DFT results

Formula, Symmetry, Case, Method, Remark, Result, experimental value
Ta-Co-Fe compound Ta₄CoFe₃, P4/mmm, -, r²SCAN+rVV10, -, density of states within about 0.2 eV of the Fermi energy 0.663 states/eV per atom; spin polarization P close to the Fermi level 66.09 %; largest local magnetic moment (spin contribution) 1.605 μ_B, -
LiH₃NBr, P2₁, in the LiH₃NI lattice, r²SCAN+D3(BJ), -, m_h* (harmonic average over directions) 2.059 mₑ, -
Ge5Si10C, P3m1, +1% biaxial strain in the (0001) plane, r2SCAN meta-GGA, -, out-of-plane strain ε_⊥ for the (0001) orientation -0.272 %, -
pyrochlore Sn₂Gd₂O₇, -, under +3.6% shear between [110] and [001], HSE06 hybrid DFT, -, computed band gap 4.43 eV, unstrained Sn2Gd2O7 (Fd-3m): band gap = 4.9 eV (experimental value quoted from Pei et al.)
CuAlSnSe4, I-4, -, mBJ, -, computed E_g^dir 1.211 eV, -
Ir₃Nb₃Ge₂Si, P-62m, -, PET-OMat-S (machine-learned potential), without LO-TO splitting, ω_max(Γ) 385 cm-1, -
LaNiSb, P63/mmc, +3.6% biaxial strain in the (10-10) plane, WC, -, density of states within about 0.2 eV of the Fermi energy 0.599 states/eV per atom, -
CaCu5-type Ni₅La, -, under +1.12% shear between [0001] and [11-20], DFT (PBEsol), -, density of states within about 0.2 eV of the Fermi energy 1.065 states/eV per atom; spin polarization P close to the Fermi level -21.32 %; largest local magnetic moment (spin contribution) 0.306 μ_B; elastic strain energy 0.378 meV per atom; σ_shear 0.790 GPa, -
ordered GaSe₀.₆₂₅S₀.₃₇₅, P3m1, -, DFT-LDA, -, computed E_g^dir 0.962 eV, -
Ti-Ni compound TiNi₃, P2₁/m, -, MACE-MPA-0 (machine-learned potential), -, atomic volume 11.9 Å³ per atom, TiNi3 (P63/mmc): volume = 11.67 Å³/atom (diffraction)
Fe₆Ga₂N (iron gallium nitride), P4/mmm, -, HSEsol, -, largest local magnetic moment (spin contribution) 2.813 μ_B, -
CsCl-type InLa, Pm-3m, -, r²SCAN+SOC, doubtful: it includes the strain energy of another functional's geometry, E_f -0.65 eV per atom, -
Li2Ta2Se3S, P3m1, -, HSE06 hybrid DFT, -, E_f -1.22 eV per atom, -
Al-Y-Ag compound AlYAg₂, Fm-3m, -, DFT (PBEsol), -, density of states within about 0.2 eV of the Fermi energy 0.369 states/eV per atom; Fermi-surface average of v_F 6.860 10⁵ m/s; arithmetic mean of the Voigt and Reuss shear moduli 20.80 GPa; isotropic Young's modulus in the Voigt–Reuss–Hill (VRH) scheme 58.17 GPa; elastic modulus C11 115.0 GPa; elastic modulus C12 85.00 GPa, -
NbTaHf₄Se₆Te₆, P1, -, r²SCAN+rVV10, -, E_f -1.03 eV per atom, -
YGaI2Cl2, P-1, -, DD-r²SCANH, -, computed E_g^dir 3.402 eV, -